Task: estimate the MACE-MPA-0 (machine-learned potential) result for SnSi7C8 (Pm).
Answer: VRH shear modulus G 140.6 GPa, VRH-averaged elastic modulus E 342.1 GPa, ν$_H$ 0.216 and calculated Vickers hardness (empirical relation) 21.23 GPa

Task: estimate the HSE06@PBE result for RbMg₄LuSb₄ (P2/m, #10).
Answer: calculated energy gap 0.77 eV

Q: What does HSE06@PBE give for the (001) surface of GeSiO4 (P-421m) (16.7 Å film)?
A: The ionization potential is 7.76 eV.

Q: What does PBE+D3(BJ) give for a sheet of 1T-hafnium diselenide (4 layers thick)?
A: The calculated energy gap is 0.34 eV.
In the lab, bulk HfSe2 (P-3m1) shows a band gap of 1.1 eV.

Q: What does PBE give for WMoSi4 (P4/mmm) (remark: doubtful: it includes the strain energy of another functional's geometry)?
A: The formation energy is -0.42 eV/atom.

Task: estimate the PBE result for ordered ZnSe$_{0.25}$S$_{0.75}$ (Cm).
Answer: unit cell dimension a 6.748 Å, cell length b 3.898 Å, lattice constant c 12.93 Å, mass density 4.329 g/cm^3, average nearest-neighbor distance 2.367 Å and avg. distance from S to its 4 NNs 2.369 Å

Q: What does r2SCAN give for the (010) surface of Hf2V2CN3 (C2/m) (4.6 Å film)?
A: The electronic DOS in a window of about ±0.2 eV centered on the Fermi energy is 0.679 states/eV per atom.

Q: What does LDA give for monoclinic InGaO$_3$(100) surface (C2/m) (12.7 Å thick) (remark: doubtful: it includes the strain energy of another functional's geometry)?
A: The surface energy is 0.65 J/m^2.

Task: estimate the PBE+D3(BJ) result for 2H-lanthanum dibromide.
Answer: unit cell dimension a 4.076 Å, lattice constant c 13.69 Å, mass density 5.037 g/cm^3, average nearest-neighbor distance 3.034 Å and mean layer spacing 6.844 Å
When it is measured, a = 4.099, c = 13.9 Å (diffraction).

Q: What does PBEsol give for ZrNb$_3$C$_2$N$_2$(11-20) surface (P3m1) (6.1 Å thick)?
A: The electronic DOS in a window of about ±0.2 eV centered on the Fermi energy is 0.529 states/eV per atom.

Q: What does WC give for chalcopyrite lithium indium telluride?
A: The calculated energy gap is 1.46 eV.
When LiInTe2 (I-42d) is measured, the band gap is 1.46 eV (chalcopyrite).

Task: estimate the rev-vdW-DF2 result for niobium arsenide(100) surface (I4$_1$md) (5.2 Å thick).
Answer: WF 4.60 eV

Task: estimate the r2SCAN result for a neutral vacancy on the aluminum sublattice (4-fold site) in ScAl$_3$C$_3$ (P6$_3$/mmc) (supercell size: 42 atoms) (remark: doubtful: the moment doesn't fit the electron count, so bands are partly filled on this k-mesh).
Answer: calculated largest energy gap near the Fermi level 0.518 eV and calculated HOMO-LUMO gap 0.000 eV

Task: estimate the PBEsol result for Al substituting for Sn in Mg2SnGeO6 (R3) (1 in 4).
Answer: total spin moment per cell 1 Bohr magnetons and largest local magnetic moment (spin contribution) 0.136 Bohr magnetons

Q: What does AM05 give for a neutral vacancy on the niobium sublattice in niobium phosphide (I4$_1$md) (P-rich limit, 36-atom supercell) (remark: doubtful: it includes the strain energy of another functional's geometry)?
A: The energy of formation is 2.76 eV.

Q: What does r2SCAN+rVV10 give for the (010) surface of Mg2HgZnO4 (Amm2) (15.9 Å film)?
A: The calculated energy gap is 0.73 eV.

Q: What does PBE give for B20 CoSi (P213)?
A: The formation energy is -0.59 eV/atom.
Measurements on it find a formation enthalpy of -24 kcal/mol (FeSi type).

Task: estimate the PBE result for the (10-10) surface of Ni2Ge3 (P-3m1) (7.0 Å film).
Answer: surface energy 0.97 J/m^2

Task: estimate the HSEsol result for thallium substituting for cesium in elpasolite cesium lithium yttrium chloride (sublattice concentration 1/8).
Answer: calculated largest energy gap near the Fermi level 6.271 eV and calculated HOMO-LUMO gap 6.271 eV
In experiments on undoped Cs2LiYCl6 (Fm-3m), the band gap is 7.5 eV (estimate from optical spectroscopy).

Task: estimate the PET-MAD-S 1.6+D3(BJ) (machine-learned potential) result for the (11-20) surface of SrPbF4 (R-3m) (8.4 Å film).
Answer: surface energy 0.56 J/m^2

Q: What does HSE06 give for HgZnSSe(11-20) surface (P3m1) (4.0 Å thick)?
A: The ionization potential is 6.42 eV.

Q: What does AM05 give for KNiS$_2$(001) surface (C2/c) (7.6 Å thick)?
A: The WF is 4.53 eV.

Q: What does r2SCAN give for YTaC$_2$(11-20) surface (R-3m) (4.9 Å thick)?
A: The WF is 3.50 eV.

Q: What does PBEsol give for a (111) film of Cu$_3$Ni (approx. thickness 8 Å, Ag instead of the outermost Cu)?
A: The WF is 4.92 eV.